Task: estimate the PET-OMat-S (machine-learned potential) result for NiPd in R-3m (remark: without LO-TO splitting).
Answer: ω_max(Γ) 275 cm^-1

Q: What does DFT-PBEsol give for Ag2HgSnS2Se2 in C2?
A: The enthalpy of formation is -0.23 eV per atom.

Task: estimate the DFT-HSE06 result for La3Tl3S3TeSe2 in Cm.
Answer: theoretical electronic band gap 2.40 eV

Task: estimate the GLLB-SC result for SrS3 in P-421m.
Answer: electron effective mass 0.70 m0

Q: What does DFT-PBEsol give for Co2PdNi2 in C2/m?
A: The bulk modulus K is 224 GPa.

Experiment gives Ga2O3 (C2/m) a highest zone-centre phonon of 767 cm⁻¹ (at room temperature, by Raman scattering, on a single crystal).
Q: What does DFT-PBEsol give for Ga2O3 in Pbcn ((010) in-plane biaxial strain of -0.5%) (remark: without LO-TO splitting)?
A: The ω_max(Γ) is 716 cm^-1.

Task: estimate the r²SCAN+D3(BJ) result for BeSe in P-3m1 (remark: doubtful: two programs disagree under rev-vdW-DF2).
Answer: average lattice thermal conductivity at 300 K 40.25 W/m·K, κ_ph(300 K) perpendicular to the c axis 59.17 W/m·K and Tr(κ_L)/3 at 300 K with zero isotopic mass variance 46.94 W/m·K

Q: What does DFT-HSE06 give for Ti6IrSb in Pm-3?
A: The density of states within about 0.4 eV of the Fermi energy is 0.638 states/eV per atom, the Voigt–Reuss–Hill shear modulus is 56.90 GPa, the E_VRH is 152.2 GPa, the ω_max(Γ) of the simulation cell is 352.3 cm^-1, the Ti3Ir–Ti3Sb mixing energy (Pm-3n endmembers as reference) is -23.75 meV/atom and the isotropic Poisson ratio (VRH) is 0.338.

Task: estimate the HSE12s result for Hf3Ag in P4/mmm.
Answer: theoretical electronic band gap 0.00 eV

Task: estimate the DFT-HSE06 result for hexagonal CoNiP.
Answer: volume 10.3 Å3/atom

Q: What does DFT-r2SCAN give for Hf2V3NbN6 in P-6m2 (fixed Hf2Ta3NbN6 cell)?
A: The phonon-induced electrical resistivity parallel to the basal plane at 300 K is 58.68 uOhm cm, the ρ_c (phonon-limited, 300 K) is 344.9 uOhm cm, the dimensionless electron–phonon coupling λ_el-ph is 0.496 and the electronic mean free path ℓ at 300 K is 3.034 nm.

Task: estimate the DFT-r2SCAN result for Nb3C2 in R-3c.
Answer: enthalpy of formation -0.66 eV per atom

Task: estimate the HISS result for Cu4AlGaS6 in Cm (+2.4% biaxial strain in the (001) plane).
Answer: volume 18.8 Å3/atom

Q: What does DFT-PBEsol give for Nb3AlCN in P-3m1?
A: The lowest Γ-point phonon frequency excluding acoustic modes (imaginary reported as negative) is 62.80 cm^-1.

Task: estimate the DFT-HSE06 result for Cd2BiSbO6 in R-3 (remark: without LO-TO splitting).
Answer: ω_max(Γ) 690 cm^-1

Q: What does r²SCAN+SOC give for MgTi3N in Pm-3m?
A: The volume is 14.6 Å3/atom.

Q: What does PET-OMat-S (machine-learned potential) give for In2GaAlAs4 in P3m1?
A: The volume is 26.6 Å3/atom.

Q: What does DFT-PBEsol give for Y4MnFeZn2C2 in I4/mmm?
A: The enthalpy of formation is -0.35 eV per atom.

Task: estimate the DFT-r2SCAN result for CdZn2S2Se in C222 (+1.5% equibiaxial strain in (001), other strain components zero).
Answer: theoretical electronic band gap 1.27 eV

Q: What does DFT-PBEsol give for LaSi2TaO8 in I-4m2?
A: The bulk modulus K is 194 GPa.

Task: estimate the r²SCAN+D3(BJ) result for SrV2PdSe8 in P-3.
Answer: hole effective mass m_h* harmonically averaged over directions 0.862 m0

Q: What does DFT-PBEsol give for BaCuAl2 in R-3m (fixed BaPtAl2 cell)?
A: The density of states within about 0.2 eV of the Fermi energy is 0.799 states/eV per atom, the average Fermi velocity is 3.956 10⁵ m/s, the ħω_p (directional average) is 4.476 eV, the product of resistivity and electron mean free path, averaged over directions is 13.04 10⁻¹⁶ Ω m², the ρλ perpendicular to the c-axis is 11.28 10⁻¹⁶ Ω m² and the ρ_0λ along c is 18.97 10⁻¹⁶ Ω m².

Q: What does DFT-PBEsol give for Mg2TiSn in P4/mmm?
A: The enthalpy of formation is -0.18 eV per atom.

Task: estimate the DD-r²SCANH result for K2OsZnC6N6 in Fm-3m.
Answer: theoretical electronic band gap 6.14 eV